Computed values

r2SCAN gives PtAuAg$_{10}$ (Cm) (+0.8% uniaxial strain along [010]) a longest distance from Au to its first shell of neighbours of 2.921 Å and a mean transverse strain of -0.221 %.
HISS predicts that CaRh$_{3}$Ge$_{2}$ (P6/mmm) has an elastic constant C44 of 93.85 GPa, a Poisson's ratio (Hill average) of 0.269, a longitudinal speed of sound in a polycrystal of 5.816 km/s, a transverse speed of sound in a polycrystal of 3.268 km/s and an elastic Debye temperature of 422.4 K.
GFN1-xTB (tight binding) gives CSi$_{7}$ (P-4m2) (-1.5% uniaxial strain along [110]) a volume of 18.7 Å³ per atom.
HSE06 gives Sr2C3 (Pnnm) a formation energy of -0.06 eV per atom.
r2SCAN predicts that Nb$_{3}$SnO$_{6}$ (P6$_{3}$22) has a formation energy of -2.37 eV per atom.
PBEsol predicts that Ni$_{6}$CuAgIn$_{4}$ (I4/mmm) (on the lattice of Ni6CuAgAl4) has an elastic constant C33 of 330.0 GPa, an elastic constant C44 of 159.1 GPa, a Poisson's ratio (Hill average) of 0.389, a longitudinal speed of sound in a polycrystal of 6.011 km/s, a transverse speed of sound in a polycrystal of 2.561 km/s and an elastic Debye temperature of 377.9 K.
LDA gives CeLi$_{2}$Zn$_{3}$ (P6/mmm) a net magnetic moment of 0.15 μB per atom.
PBEsol predicts that α-Zn2V2O7 (C2/c) (at 3 GPa) has a volume of 12.4 Å³ per atom. In the lab, Zn2V2O7 (C2/m) at ambient pressure shows a volume of 12.71 Å³/atom (diffraction).
TM predicts that Fe$_{5}$Pt$_{6}$Ni (Cmmm) has a net magnetic moment of 1.55 μB per atom.
r2SCAN predicts that K$_{3}$CeSb$_{2}$S$_{8}$ (P2$_{1}$/c) has a net magnetic moment of 0.07 μB per atom.
r2SCAN gives Ca2HfO4 (I4/mmm) a volume of 14.1 Å³ per atom.
LDA predicts that CaAuSb (P6$_{3}$mc) has a density of states within about 0.2 eV of the Fermi level of 0.077 states/eV per atom.